Calculated properties

We ran MACE-MPA-0 (machine-learned potential) on orthorhombic sodium ferrate(V) (Pmn2$_1$, orthorhombic) and found that its V/N is 13.3 Å³/atom.
We ran DFT (PBEsol) on hexagonal NbCrN$_2$ (P$\bar{6}$m2, hexagonal) and found that its V/N is 9.4 Å³/atom.
We ran DFT-LDA on pyrochlore bismuth pyrotitanate and found that its V/N is 12.1 Å³/atom.
We ran WC on B3 aluminium arsenide and found that its V/N is 22.9 Å³/atom. Experiment gives it a volume of 22.67 Å³/atom (diffraction).
We ran MACE-MPA-0 (machine-learned potential) on orthorhombic NbBiBa$_2$O$_6$ (Amm2, orthorhombic) (5 GPa) and found that its V/N is 16.2 Å³/atom.
When tetragonal Al$_3$NAs$_2$ (I$\bar{4}$m2, tetragonal) is calculated with PW91, the V/N is 18.2 Å³/atom.
We ran DFT (PBEsol) on rhombohedral WSrBa$_2$O$_6$ (R$\bar{3}$, rhombohedral) and found that its V/N is 15.6 Å³/atom.
We ran MACE-MPA-0 (machine-learned potential) on quartz-type boron orthophosphate (P3$_1$21, trigonal) and found that its V/N is 10.0 Å³/atom. When BPO4 (P3121) is measured, the volume is 9.48 Å³/atom (diffraction).
When fcc gold is calculated with RPBE, the V/N is 18.5 Å³/atom. Measurements on Au (Fm-3m) find a volume of 16.88 Å³/atom (293 K, diffraction).
We ran DFT-LDA on trigonal ZrSnSe$_4$ (P$\bar{3}$m1, trigonal) and found that its V/N is 24.0 Å³/atom.
When fcc elemental tantalum is calculated with r2SCAN meta-GGA, the V/N is 18.7 Å³/atom. Measurements on Ta (P-421m) find a volume of 18.34 Å³/atom (diffraction).
When hexagonal Ta$_5$P$_6$ (P6$_3$/mcm, hexagonal) ((10$\bar{1}$0) plane strained biaxially by +2.25%) is calculated with DFT (PBEsol), the V/N is 16.8 Å³/atom.
When rock-salt HfN (Fm-3m) is calculated with vdW-DF-cx, the V/N is 11.6 Å³/atom. In experiments on HfN (Fm-3m), the volume is 11.53 Å³/atom (diffraction).
We ran PET-OMAD-S (machine-learned potential) on orthorhombic ordered TlGaSe$_{0.5}$Te$_{1.5}$ (Cmcm, orthorhombic) and found that its V/N is 28.5 Å³/atom.
When skutterudite iridium triantimonide (uniaxial strain ε = -1.6% along [111]) is calculated with AM05, the V/N is 24.7 Å³/atom. In experiments on unstrained IrSb3 (Im-3), the volume is 24.76 Å³/atom (diffraction).
We ran PET-OMat-S (machine-learned potential) on MoPt2-type Pt$_2$V (Immm, orthorhombic) ((100) plane strained biaxially by -1.2%) and found that its V/N is 14.5 Å³/atom. When unstrained Pt2V (Immm) is measured, the volume is 14.39 Å³/atom (diffraction).
We ran DFT (PBE) on rhombohedral Ru$_3$NbO$_8$ (R$\bar{3}$, rhombohedral) (uniaxial strain ε = -2.4% along [1$\bar{1}$00]) and found that its V/N is 9.9 Å³/atom.
When tetragonal TiPbO$_2$S (P4mm, tetragonal) is calculated with SevenNet-l3i5 (machine-learned potential), the V/N is 17.2 Å³/atom.
We ran DFT (PBE) on w-boron nitride (P6$_3$mc, hexagonal) (uniaxial strain ε = +0.5% along [0001]) and found that its V/N is 6.0 Å³/atom. In experiments on unstrained BN (F-43m), the volume is 5.91 Å³/atom (diffraction).
When trigonal ordered W$_{0.5}$Mo$_{0.5}$Se$_{0.5}$TeS$_{0.5}$ (P3m1, trigonal) ((0001) plane strained biaxially by +0.5%) is calculated with rev-vdW-DF2, the V/N is 22.2 Å³/atom.
When hexagonal SnCo$_4$P (P$\bar{6}$m2, hexagonal) is calculated with DFT (PBE), the V/N is 12.2 Å³/atom.
When rhombohedral PbSiSb$_2$ (R3m, rhombohedral) is calculated with rVV10, the V/N is 36.3 Å³/atom.
We ran PBE+D3(BJ) on hexagonal ordered MoS$_{0.5}$Se$_{1.5}$ (P$\bar{6}$m2, hexagonal) and found that its V/N is 19.1 Å³/atom.
When rhombohedral Na$_2$HCl (R$\bar{3}$m, rhombohedral) ((0001) plane strained biaxially by +2%) is calculated with DFT-LDA, the V/N is 17.6 Å³/atom.
When trigonal Si$_2$CGe (P3m1, trigonal) is calculated with GFN1-xTB (tight binding), the V/N is 17.6 Å³/atom.
When Fe6GaSn (P4/mmm) is calculated with DFT (PBEsol), the V/N is 12.4 Å³/atom.
When orthorhombic Ta$_3$LiO$_8$ (Pmmn, orthorhombic) is calculated with DFT (PBEsol), the V/N is 13.3 Å³/atom. Experimentally, Ta3LiO8 (C2/c) has a volume of 11.41 Å³/atom (diffraction).
We ran PET-MAD-S 1.6 (machine-learned potential) on rhombohedral CdSrF$_4$ (R$\bar{3}$m, rhombohedral) and found that its V/N is 14.5 Å³/atom.
We ran MACE-MPA-0 (machine-learned potential) on antifluorite disodium selenide (uniaxial strain ε = +1% along [001]) and found that its V/N is 26.8 Å³/atom. Experimentally, unstrained Na2Se (Fm-3m) has a volume of 26.31 Å³/atom (diffraction).
When InGa3Se4 (P3m1) (-0.5% biaxial strain in the (0001) plane) is calculated with PBE+D3(BJ), the V/N is 25.4 Å³/atom.
We ran CHGNet 0.3.0 (machine-learned potential) on In2AlAsSb2 (Pm) and found that its V/N is 31.7 Å³/atom.
We ran DFT (PBEsol) on tetragonal MoTaN$_2$ (P4/mmm, tetragonal) and found that its V/N is 10.2 Å³/atom.